Computed values

Crystal & Symmetry & Case & observed & Theory & Remark & Result \\
\hline
ordered In$_{0.25}$Al$_{0.75}$P$_{0.25}$Sb$_{0.75}$ & R3m & -3% uniaxial strain along [11-20], other dimensions held & - & PBEsol & - & frequency of the lowest Γ-point optical mode (negative values denote imaginary frequencies) 36.84 cm-1 \\
ordered Cu$_2$ZnSi$_{0.5}$Ge$_{0.5}$S$_4$ & Pm & on the lattice of Cu4Cd2SiGeS8 & - & PBEsol & without LO-TO splitting & ω$_{max}$(Γ) 465 cm-1 \\
Sr$_2$ZnO$_3$ & Pnma & - & - & PBEsol & - & calculated E$_g$^dir 2.690 eV \\
ordered Ba$_{0.5}$Sr$_{0.5}$GaSn & P4mm & on the lattice of BaSrGa2Al2 & - & HSE06 & - & calculated E$_g$ 0.00 eV \\
K2Au2Se3S & Amm2 & on the lattice of Rb2Au2Se3S & - & PET-OMat-S (machine-learned potential) & without LO-TO splitting & ω$_{max}$(Γ) 294 cm-1 \\
ordered Zr$_{0.5}$Ti$_{0.5}$Si$_2$ & Amm2 & - & - & HSE06 & - & DOS within ~0.2 eV of E$_F$ 0.163 states/eV per atom \\
BaCu2As2 & P4/mmm & - & - & PBEsol & without LO-TO splitting & ω$_{max}$(Γ) 228 cm-1 \\
Mg2Hg3S5 & R-3m & - & - & optB86b-vdW & - & V/N 19.8 Å3/atom \\
Ba$_2$Nb$_2$O$_7$ & C2/m & +3% uniaxial strain along [010], other dimensions held & - & PBEsol & - & frequency of the lowest Γ-point optical mode (negative values denote imaginary frequencies) 59.95 cm-1; average high-frequency dielectric constant 3.289; n$_∞$ (orientational average) 1.814 \\
scheelite LuVO$_4$ & - & at 5 GPa & LuVO4 (I41/amd): optical gap = 3.76 eV (at an unstated temperature, by optical absorption, on a single crystal) & r²SCAN+rVV10 & - & calculated E$_g$ 3.06 eV \\
ordered TaGe$_{0.25}$Si$_{1.75}$ & P4mm & - & - & MS-PBEl & - & V/N 14.7 Å3/atom \\
Mg$_5$ZnS$_2$Te$_4$ & Cm & - & - & r2SCAN & - & V/N 28.9 Å3/atom \\
ordered Sn$_{0.25}$Ge$_{0.75}$ & Pmn2$_1$ & - & - & r2SCAN & - & DOS within ~0.4 eV of E$_F$ 0.053 states/eV per atom \\
ordered Cd$_{0.5}$Zn$_{0.5}$S$_{0.25}$Te$_{0.75}$ & P3m1 & - & - & SCAN & - & V/N 29.1 Å3/atom \\
Na$_2$TaBiO$_6$ & R3 & - & - & HSE06 & - & V/N 12.3 Å3/atom \\
SrHfPt & P4/nmm & - & - & SevenNet-l3i5 (machine-learned potential) & - & second-order elastic constant C$_{44}$ 13.80 GPa; polycrystalline Poisson's ratio ν (Hill average) 0.385; longitudinal sound velocity v$_l$ (polycrystalline) 2.867 km s⁻¹; speed of sound (shear waves, polycrystal) 1.240 km s⁻¹; Debye temperature from elastic wave velocities 139.3 K \\
Ba$_2$C$_3$ & Pnnm & - & - & DD-RSH-CAM+SOC & - & calculated E$_g$^dir 1.858 eV \\
NiGe & P63/mmc & - & - & HSE06 & - & frequency of the lowest Γ-point optical mode (negative values denote imaginary frequencies) 172.9 cm-1 \\
K$_2$CaCdBiSb & I2$_1$2$_1$2$_1$ & - & - & HISS & - & VRH shear modulus G 12.99 GPa; aggregate Young's modulus Y (VRH) 32.44 GPa; ω$_{max}$(Γ) of the simulation cell 207.7 cm-1; energy relative to the composition-weighted average of K$_2$CaCdSb$_2$ and K$_2$CaCdBi$_2$ in their P$\bar{4}$m2 forms 1.152 meV per atom; polycrystalline Poisson's ratio ν (Hill average) 0.249; longitudinal sound velocity v$_l$ (polycrystalline) 2.994 km s⁻¹ \\
corundum-type In$_2$S$_3$ & - & - & In2S3 (β, I41/amd): smallest direct gap = 2.03 eV (300 K, optical) & PBEsol & - & calculated E$_g$^dir 0.682 eV \\
Na$_2$ScInI$_6$ & R3 & - & - & r²SCAN+SOC & - & formation energy from the elements -1.38 eV atom⁻¹ \\
BaSr$_2$Ga$_3$Sn$_3$H$_3$ & R3 & - & - & r2SCAN & - & V/N 22.8 Å3/atom \\
RbO$_4$Cl & I$\bar{4}$2m & - & RbO4Cl (Pnma): volume = 16.82 Å³/atom (diffraction) & r2SCAN & - & V/N 19.2 Å3/atom \\
CaPbS$_2$ & C2/m & - & - & HSE06 & - & calculated E$_g$ 2.43 eV \\